When a (100)-oriented surface of Pd5Au (C2/m, no. 12) (4.5 Å film) is calculated with MVS, the density of states within about 0.2 eV of the Fermi level is 2.112 states/eV per atom.

We ran DFT (PBEsol) on ZnBi2O6 (P-31m, no. 162) and found that its density of states within about 0.2 eV of the Fermi level is 0.361 states/eV per atom.

We ran rVV10 on a nanosheet of TaMo2Se6 (Cm, no. 8) (1 layer) and found that its density of states within about 0.2 eV of the Fermi level is 0.521 states/eV per atom.

We ran r²SCAN+SOC on a (010)-oriented surface of Ti2HfMoC4 (C2/m, no. 12) (6.2 Å film) and found that its density of states within about 0.2 eV of the Fermi level is 0.343 states/eV per atom.

When the (10-11) surface of Ti2Pd2Sn (R-3m) (11.1 Å film) is calculated with MS0, the density of states within about 0.2 eV of the Fermi level is 0.617 states/eV per atom, the spin polarisation near the Fermi level is 26.03 % and the largest spin moment on one atom is 1.203 μB.

When Mn3Sn (P63/mmc, no. 194) is calculated with DFT (PBEsol), the density of states within about 0.2 eV of the Fermi level is 1.062 states/eV per atom, the spin polarisation near the Fermi level is 25.86 % and the largest spin moment on one atom is 1.642 μB. Experiment gives Mn3Sn (P63/mmc) an ordered moment of 3 μB (for Mn, by neutron diffraction).

We ran HSE06 hybrid DFT on the (110) surface of MnCo4Pd (P2/m) (4.4 Å film) and found that its density of states within about 0.2 eV of the Fermi level is 0.171 states/eV per atom and its largest spin moment on one atom is 4.248 μB.

When a (110)-oriented surface of Ba2Ca3Ag2 (C2/m, no. 12) (8.4 Å film) is calculated with DFT (PBEsol), the density of states within about 0.2 eV of the Fermi level is 0.985 states/eV per atom.